First-principles data

Calculations on RbHf4Ta2N9 in C2/m with r2SCAN meta-GGA yield an average volume per atom of 16.2 Å³/atom.
With r2SCAN meta-GGA, we obtain for Y23CuAl8O48 in P1 an average volume per atom of 13.0 Å³/atom.
With r2SCAN meta-GGA, we obtain for Mo2SiSe4S2 in Pc an average volume per atom of 25.1 Å³/atom.
Experiment gives TeSeO4 (P1) a volume of 15.14 Å³/atom (diffraction). With optB88-vdW, we obtain for TeSeO4 in P2_1 an average volume per atom of 14.6 Å³/atom.
With r2SCAN meta-GGA, we obtain for Ta3W2Sb2 in I4/mmm an average volume per atom of 20.4 Å³/atom.
With r2SCAN meta-GGA, we obtain for RhPdAuIn2 in Cmmm an average volume per atom of 17.1 Å³/atom.
With r2SCAN meta-GGA, we obtain for VFe3B4 in Pmmn an average volume per atom of 8.3 Å³/atom.
With r²SCAN+rVV10, we obtain for WSeCl4 in I4 an average volume per atom of 27.8 Å³/atom.
With r²SCAN+rVV10, we obtain for Re3Si4Te3 in Im-3m an average volume per atom of 18.1 Å³/atom.
With GGA-PBEsol, we obtain for TaW3 in C2/m an average volume per atom of 16.1 Å³/atom.
Calculations on Ta4Zn in P2_1/m with r2SCAN meta-GGA yield an average volume per atom of 17.3 Å³/atom.
With r²SCAN+D3, we obtain for Ti20S21 in Pmm2 an average volume per atom of 14.8 Å³/atom.
With r2SCAN meta-GGA, we obtain for Mn3GaC2 in P6_3/mmc an average volume per atom of 10.5 Å³/atom.
Calculations on BaSiP2 in I-42d with r²SCAN+rVV10 yield an average volume per atom of 24.4 Å³/atom.
With r²SCAN+rVV10, we obtain for V3Ru8Al3Sn2 in Pm-3m an average volume per atom of 14.0 Å³/atom.
Calculations on Sr3Ru3O13 in P-1 with r2SCAN meta-GGA yield an average volume per atom of 15.1 Å³/atom.
With r2SCAN meta-GGA, we obtain for NpZrN2 in R-3m an average volume per atom of 13.5 Å³/atom.
With r2SCAN meta-GGA, we obtain for WTc3 in P6_3/mmc an average volume per atom of 14.7 Å³/atom.
With HSE06 hybrid DFT, we obtain for Li2Ag8Be5Ge4SiS20 in I-4 an average volume per atom of 19.4 Å³/atom.
With r2SCAN meta-GGA, we obtain for Ir8Zn4GaSi3 in P1 an average volume per atom of 13.3 Å³/atom.
Calculations on BiHf8Zr7O32 in P1 with r2SCAN meta-GGA yield an average volume per atom of 11.8 Å³/atom.
Experimentally, LaMgB5O10 (P21/c) has a volume of 9.40 Å³/atom (diffraction). With r2SCAN meta-GGA, we obtain for LaMgB5O10 in P2_1/c an average volume per atom of 9.3 Å³/atom.
When BaAg5 (P6/mmm) is measured, the volume is 22.42 Å³/atom (diffraction). With r2SCAN meta-GGA, we obtain for BaAg5 in P6/mmm an average volume per atom of 22.7 Å³/atom.
With r²SCAN+rVV10, we obtain for AgCoSbTe3 in P2_1 an average volume per atom of 23.6 Å³/atom.